| formula | space group | system | method | volume [Å³/atom] | observed |
|---|---|---|---|---|---|
| Ti2TaCu6 | P6/mmm | at 4.5 GPa | SevenNet-0 (machine-learned potential) | 13.1 | - |
| TaNb2W3Al2 | C2 | - | r²SCAN | 16.3 | - |
| Ba3Cu6SiGe2 | C2/m | +2.25% biaxial strain in the (001) plane | HSE | 23.0 | - |
| Mn2AlB2 MAB phase | - | - | GGA-PBEsol | 8.8 | volume = 9.35 Å³/atom (diffraction) |